Computed values

formula, symmetry, case, experimental value, theory, volume per atom [Å3/atom]
orthorhombic ScNiC2, "Amm2, #38", -, -, DFT-LDA, 10.0
hcp titanium, -, +1% strain applied along the [11-20] axis, unstrained Ti (P63/mmc): volume = 17.66 Å³/atom (diffraction), hybrid DFT (HSE06), 17.3
triclinic CdAl2SeTe3, "P1, #1", +1.5% strain applied along the [010] axis, -, PET-OMat-S (machine-learned potential), 32.2
rhombohedral K3ScCl6, "R-3, #148", -, -, hybrid DFT (HSE06), 31.2
trigonal Cd3ZnSTe3, "P3m1, #156", -, -, PET-MAD-S 1.6+D3(BJ) (machine-learned potential), 30.3
orthorhombic BaMnSnSb, "Cmcm, #63", -, -, HISS, 31.0
cubic NiAl2, "Fm-3m, #225", -, -, DFT-LDA, 14.5
B33 ZrPd, -, -, -, hybrid DFT (HSE06), 18.9